Simulation summary

formula, space group, case, functional, remark, result, experiment
NaPt2Te3, R-3m, -, GW (G0W0 from HSE06), -, computed minimum direct band gap 1.042 eV, -
cubic barium zirconate, "Pm-3m, no. 221", -, GGA-PBEsol, -, computed minimum direct band gap 3.358 eV, "smallest direct gap = 4.89 eV (cubic perovskite, UV-visible transmittance)"
Sr2H4SeS3, Cm, -, evGW0@PBEsol, -, computed minimum direct band gap 5.462 eV, -
rhombohedral Pb6ZnS2Se5, "R3m, no. 160", -, HSE06, -, computed minimum direct band gap 1.823 eV; hole eff. mass (directional harmonic avg.) 0.766 mₑ, -
rhombohedral InAlN2, "R3m, no. 160", +3% biaxial strain in the (10-10) plane, GW (G0W0 from PBE), -, computed minimum direct band gap 1.253 eV, "Al0.5In0.5N (alloy, wurtzite, P63mc): optical gap = 2.56 eV (film, sputtered on sapphire, degenerate n-type 10^20-10^21 cm-3, Burstein-Moss shifted)"
trigonal MgCd2Se3, "P3m1, no. 156", -, MN12-SX, -, computed minimum direct band gap 1.865 eV, -
BaCaBiTaO6, Cm, on the lattice of BaSrBiTaO6, GW (G0W0 from HSE06), -, computed minimum direct band gap 4.390 eV, -
monoclinic AlBiO3, "C2/m, no. 12", -, r2SCAN+D4, -, computed minimum direct band gap 3.369 eV, -
trigonal Cd4Pb2Se5Te, "P3m1, no. 156", at 0.5 GPa, HSE06, -, computed minimum direct band gap 0.972 eV, -
rhombohedral thallium(I) nitrate, "R3m, no. 160", on the lattice of KNO3, HSE06, -, computed minimum direct band gap 4.282 eV, -
Al2CN2O2, P63/mmc, -, DD-RSH-CAM, -, computed minimum direct band gap 6.657 eV, -
rhombohedral Ga3AlN3As, "R3m, no. 160", on the lattice of Ga3AlN3P, SCAN, doubtful: the gap is so narrow that the bands may be crossed or inverted, computed minimum direct band gap 0.101 eV, -